Calculated properties

formula  space group  system  experiment  method  remark  calculated energy band gap [eV]
A15 Fe  Pm-3n  -  Fe (phase not stated): band gap 0 eV (a metal, no gap)  LAK  -  0.0
Re3Se2Te4  P-6m2  on the lattice of W3Se2Te4  -  r2SCAN+SOC  -  0.0
anti-Ruddlesden–Popper Ca4As2O  I4/mmm  +1.5% biaxial strain in the (100) plane  -  DD-r2SCANH  -  2.2
Ni₅Pt₂Fe₂Mn  P4mm, #99  -3.6% uniaxial deformation along [001]  -  AM05  -  0.0
Zn₄CdMgSe₆  P3m1, #156  -0.75% uniaxial deformation along [11̄00]  -  PBEsol  -  0.9
BeCd3S2Se2  R3m  on the lattice of BeZn3S2Se2  -  evGW@r2SCAN  -  2.9
infinite-layer FeCaO₂  P4/mmm, #123  at 4 GPa  -  PBEsol+DMFT  -  0.6
MgZn5S6  C222  -  -  M05  -  4.5
AgCd2InSe4  I-42m  -  -  evGW@r2SCAN  -  1.0
SnPb₄Se₃Te₂  I4mm, #107  (001) biaxial strain, ε = +1%  -  sX-LDA  -  0.5
AlNi₃U₂  P6₃/mmc, #194  +2.4% uniaxial deformation along [112̄0]  -  PBEsol+SOC  doubtful  0.0
beta-CuRbC₂  -  -  -  HSE06  -  3.2
SnCu₄Mg₃  I4/mmm, #139  -  -  HSE06  -  0.0
PtCo₈  I4/mmm, #139  under uniaxial strain of +1% in the [110] direction, other dimensions fixed  -  r2SCAN  -  0.0
W2MoSe3STe2  P1  P1 order with 38% unlike pairs  -  M06-SX  -  1.6
AgH₂OCl  Pmma, #51  -  -  HSE06  -  2.9
NbLi₃O₄  C2/m, #12  -  -  r2SCAN  -  2.8
NiCoMn₅  R3m, #160  (0001) biaxial strain, ε = -2%  -  HSE06  -  0.0
PbGe₂Si₅  Pmm2, #25  at 8 GPa  -  HSE06  -  0.2
InCoZrMg  F4̄3m, #216  -  -  HSE06  -  0.7
GeSSe  P63mc  -  -  r2SCAN+rVV10  doubtful: the gap is so narrow that the bands may be crossed or inverted  0.1
Ruddlesden-Popper SnSr₂O₄  I4/mmm, #139  -  SnSr2O4 (Cmce): optical gap 4.6 eV (roughly, at an unstated temperature, by optical absorption)  PBEsol  -  2.8
CdHgZn2S4  Fmm2  -  -  PBE0-1/3  -  3.3
CuRuMg₂  P4/mmm, #123  (110) biaxial strain, ε = +3%  -  HISS  -  0.0